{"formula": "AgTe", "sg": "Pbca", "case": "temperature: 600, bands: hse06, carriers: electrons, doping: 19", "xc": "AMSET without the carriers' screening of phonons (r2SCAN's bands fitted to HSE06's, with spin-orbit coupling)", "ratio of POP to total scattering rate for electrons in the pristine crystal at T = 600 K [%]": 77, "polar optical phonon scattering rate of electrons in the pure crystal at 600 K [per ps]": 92.4, "n-type electrical conductivity from AMSET at a carrier density of 10¹⁹ cm⁻³ and T = 600 K [S/cm]": 35, "thermoelectric power from AMSET for 10¹⁹ electrons/cm³ at 600 K [uV/K]": -469}
{"formula": "beta-Al2Ca3N4", "xc": "DFT-HSE06", "average volume per atom [A^3/atom]": 13.2, "measured": "volume 13.42 Å³/atom (293 K, diffraction)"}
{"formula": "MgSnAsP", "sg": "I212121", "xc": "DFT-r2SCAN", "heat of formation [eV/atom]": -0.41}
{"formula": "InAlO3", "sg": "R-3", "xc": "DFT-HSE06", "average volume per atom [A^3/atom]": 10.4}
{"formula": "Al8Ir7Os", "sg": "Pm-3m", "xc": "DFT-PBEsol", "shear modulus G [GPa]": 141, "Young's modulus E [GPa]": 357}
{"formula": "Cu3S4Si", "sg": "I-42m", "xc": "DFT-r2SCAN", "average volume per atom [A^3/atom]": 17.4}
{"formula": "CuOTl", "sg": "P2_1/m", "xc": "r2SCAN+U", "average volume per atom [A^3/atom]": 19.1}
{"formula": "As2GaGeNaSi2", "sg": "R3m", "xc": "r2SCAN+rVV10", "bulk modulus B0 [GPa]": 53}
{"formula": "AgBiO6Ti2 (011)", "sg": "Pmc2_1", "xc": "r2SCAN+rVV10", "remark": "perhaps lowered by a distortion", "surface energy [J/m2]": 1.18}
{"formula": "MgBe3Te4", "sg": "P-43m", "case": "temperature: 300", "xc": "r2SCAN+rVV10", "κL along the highest-κ direction at 300 K (r2SCAN, BTE) [W/m-K]": 20.04, "mean κ_lat at 300 K with no phonon–isotope scattering (r2SCAN phonon BTE) [W/m-K]": 22.69, "fractional four-phonon contribution to the inverse lifetime of heat-carrying phonons at 300 K from Boltzmann transport theory at the r2SCAN level [%]": 9.4, "cutoff MFP giving half of the total lattice thermal conductivity at 300 K by the BTE with the r2SCAN meta-GGA [nm]": 83.2, "BTE-calculated LTC along the a axis at 300 K using r2SCAN [W/m-K]": 20.04, "b-axis κl at T = 300 K obtained by solving the BTE with the r²SCAN functional [W/m-K]": 20.04}
{"formula": "Al8Cu11Ni", "sg": "R-3m", "xc": "DFT-r2SCAN", "bandwidth of hyperbolic dispersion [eV]": 0.00, "CIE 1976 a,b chroma": 1, "CIELAB L*": 81, "a* value": -1, "b*": 0.0, "lowest of the three principal plasma energies [eV]": 6.58}
{"formula": "BaKNbO6Ti", "sg": "Pm", "xc": "DFT-r2SCAN", "remark": "without LO-TO splitting", "maximum zone-center phonon frequency (no LO-TO splitting) [cm-1]": 846}
{"formula": "omeiite (OsAs2)", "sg": "Pnnm", "case": "temperature: 300, bands: hse06, carriers: electrons, doping: 19", "xc": "r2SCAN's bands fitted to HSE06's (with spin-orbit coupling)", "band gap used in the calculation (HSE06 with spin-orbit coupling) [eV]": 1.20}
{"formula": "Zn3V2O8", "sg": "Cmce", "xc": "DFT-r2SCAN", "heat of formation [eV/atom]": -2.15}
{"formula": "Mo3O8Zn2", "sg": "P6_3mc", "xc": "AMSET without the carriers' screening of phonons (r2SCAN's bands fitted to HSE06's, with spin-orbit coupling)", "electron mobility at 900 K (AMSET) [cm²/(V s)]": 0.0, "peak n-type thermoelectric power factor S²σ at 900 K from AMSET [μW/(cm K²)]": 1.2, "thermoelectric power from AMSET for 10¹⁹ electrons/cm³ at 900 K [uV/K]": -641, "peak n-type ZT at 900 K with an assumed lattice thermal conductivity": 0.11, "electron mobility μe at 900 K along the second-highest-mobility axis (AMSET) [cm²/(V s)]": 0.0, "polar optical phonon scattering rate of electrons in the pure crystal at 900 K [per ps]": 675.3}
{"formula": "MgHg2CdTe4", "sg": "I-42m", "xc": "Boltzmann equation in r2SCAN+rVV10", "ratio of coherence conductivity κc to total lattice thermal conductivity κL at 300 K (BTE with the r2SCAN functional) [%]": 13.44, "ratio of maximum to minimum directional lattice thermal conductivity at 300 K from the Boltzmann transport equation with the r2SCAN functional": 1.42, "smallest principal value of the lattice thermal conductivity tensor at 300 K from the Boltzmann transport equation with r²SCAN [W/m-K]": 0.52, "mean phonon Γ/ω at 300 K (r2SCAN BTE) [%]": 6.20, "r2SCAN BTE lattice thermal conductivity at 300 K, averaged over x, y and z [W/m-K]": 0.67}
{"formula": "AuLi2TaTe4", "sg": "C2/m", "xc": "DFT-r2SCAN", "total magnetic moment per atom [Bohr magnetons per atom]": 0.00}
{"formula": "MgWC2", "sg": "R-3m", "case": "(10-14) surface", "xc": "DFT-r2SCAN", "surface energy [J/m2]": 1.07}
{"formula": "Cu4AlSi", "sg": "Amm2", "xc": "DFT-r2SCAN", "theoretical bandgap [eV]": 0.00}
{"formula": "BiF4H12N3Pb3Te4", "sg": "P3m1", "xc": "optB86b-vdW", "heat of formation [eV/atom]": -0.82}
{"formula": "Sb10Zn13", "sg": "C2", "xc": "DFT-HSE06", "theoretical bandgap [eV]": 0.64}
{"formula": "AgGaMg2Se4", "sg": "I-42m", "xc": "r2SCAN+rVV10", "average volume per atom [A^3/atom]": 25.2}
{"formula": "Ni4P4Zr5", "sg": "I4/m", "xc": "linear response in r2SCAN", "λ": 0.34}
{"formula": "Cl2NiSe4W2", "sg": "P-3m1", "xc": "DFT-HSE06", "theoretical bandgap [eV]": 1.35}
{"formula": "SnGeO4", "sg": "Cmmm", "case": "(010) surface", "xc": "DFT-r2SCAN", "surface energy [J/m2]": 1.35}
{"formula": "Mg3NiO4", "sg": "I4/mmm", "xc": "r2SCAN+U+rVV10", "bulk modulus B0 [GPa]": 179}
{"formula": "AuBe2", "sg": "Fd-3m", "case": "wavelength: 633, thickness: 10", "xc": "DFT-r2SCAN", "lowest of the three principal plasma energies [eV]": 6.22, "ratio of the two largest principal plasma energies (smaller/larger)": 1, "spectral reflectance at 633 nm [%]": 49, "−ε′/ε″ (633 nm)": 0.13, "CIELAB L*": 71, "a* value": 5}
{"formula": "Ga4B39N32", "sg": "P-3m1", "xc": "DFT-r2SCAN", "heat of formation [eV/atom]": -1.12}
{"formula": "Be3SiO5", "sg": "P-1", "xc": "DFT-r2SCAN", "energy above the lowest-energy combination of other phases [meV/atom]": 47}
{"formula": "AgInSe4Sn", "sg": "I-4", "xc": "r2SCAN+rVV10", "heat of formation [eV/atom]": -0.46}
{"formula": "Cs2PdTe", "sg": "Cmcm", "xc": "DFT-HSE06", "total magnetic moment per atom [Bohr magnetons per atom]": 0.00}
{"formula": "HfNb2S9", "sg": "P2_1/m", "xc": "DFT-r2SCAN", "bandwidth of hyperbolic dispersion [eV]": 1.33, "CIE 1976 a,b chroma": 8, "CIELAB L*": 68, "a* value": 1, "b*": 8, "lowest of the three principal plasma energies [eV]": 0.68}